Simulation summary

orthorhombic tridymite (silica) (C222_1, orthorhombic), -1% (001) biaxial strain / PBE / volume: 15 Å³ per atom [observed: unstrained SiO2 (C2221): volume = 15.08 Å³/atom (diffraction)]
AuBr (P42/ncm) / SevenNet-0+D3(BJ) (machine-learned potential) / volume: 27 Å³ per atom [observed: volume = 28.02 Å³/atom (diffraction)]